Simulation summary

Compound; Symmetry; Case; Theory; Remark; Result; measured
Heusler Ni2NbGa; -; -; GGA-PBE; -; cell parameter a 5.991 angstrom; a = 5.956 Å (experimental value quoted from Waki et al.)
rock-salt thulium monotelluride; Fm-3m; 4f electrons treated as valence; PBEsol+U; without LO-TO splitting; top zone-centre optical mode 111 cm^-1; zone-centre TO phonon 115 cm⁻¹ (IR reflectivity)
HoCoO3; Pnma; -; GGA-PBE; -; volume per atom 10.4 Å^3/atom; volume 10.27 Å³/atom (diffraction)
B19 TiPd; -; -; r²SCAN; -; E_f -0.55 eV per atom; -